First-principles data

formula & space group & method & K$_0$ [GPa] & experimental value \\
\hline
CrSbTe & No. 198 & DFT (r2SCAN) & 65 & - \\
Y$_2$Co$_2$Sn & No. 65 & DFT (r2SCAN) & 81 & - \\
LuBiO$_3$ & No. 148 & DFT (r2SCAN) & 95 & - \\
K4GeO4 & P21/c & DFT (r2SCAN) & 37 & - \\
Sc2AlSi2 & Immm & DFT (r2SCAN) & 106 & - \\
Sr2Pt3AgAl4 & P-4m2 & DFT (r2SCAN) & 97 & - \\
ZrRhIn2 & Cmcm & DFT (r2SCAN) & 110 & - \\
La3Ru8B6 & Fmmm & DFT (r2SCAN) & 198 & - \\
Pt2SeS3 & C2/m & r2SCAN+rVV10 & 44 & - \\
YMg$_5$Pd$_6$ & No. 10 & DFT (r2SCAN) & 99 & - \\
CePO4 & P6222 & r2SCAN+U & 101 & CePO4 (P21/c): bulk modulus = 121 GPa (polycrystal) \\
Ba2YTi3O8 & P4/mmm & r2SCAN+U & 140 & - \\
YMgNi & No. 189 & DFT (r2SCAN) & 71 & - \\
BaCo$_2$Ge$_2$ & No. 70 & DFT (r2SCAN) & 76 & - \\
W5Cr & Cmmm & DFT (r2SCAN) & 309 & - \\
Ta$_4$CoAs & No. 97 & DFT (r2SCAN) & 226 & - \\
Y$_2$Ru$_2$Al & No. 15 & DFT (r2SCAN) & 109 & - \\
Zr2Mo2C3 & C2/m & DFT (r2SCAN) & 217 & - \\
SmPtAs & P63/mmc & DFT (r2SCAN) & 120 & - \\
Sr3Y3ScSe8 & R-3m & r2SCAN+rVV10 & 58 & - \\
ordered W$_{0.5}$Mo$_{0.5}$Rh$_2$ & No. 12 & DFT (r2SCAN) & 296 & - \\
La$_3$CoRu & No. 11 & DFT (r2SCAN) & 50 & - \\
Ta$_5$RhIr$_4$ & No. 123 & DFT (r2SCAN) & 288 & - \\
Ba$_3$Pt$_2$Zn$_2$As$_4$ & No. 164 & r2SCAN+rVV10 & 71 & - \\
Sn(SCN)F & No. 62 & r2SCAN+rVV10 & 18 & - \\
YSc$_3$Ag$_4$ & No. 123 & DFT (r2SCAN) & 84 & - \\
Cs$_5$RbI$_6$ & No. 12 & r2SCAN+rVV10 & 11 & - \\
HfTi$_2$Si$_2$ & No. 127 & DFT (r2SCAN) & 148 & - \\
Zn$_2$In$_2$O$_5$ & No. 194 & DFT (r2SCAN) & 154 & - \\
LaPdZn$_3$ & No. 63 & DFT (r2SCAN) & 83 & - \\
ordered Hf$_{0.8}$Zr$_{0.2}$Ru & No. 123 & DFT (r2SCAN) & 206 & - \\
V2Ga5 & P4/mbm & DFT (r2SCAN) & 107 & - \\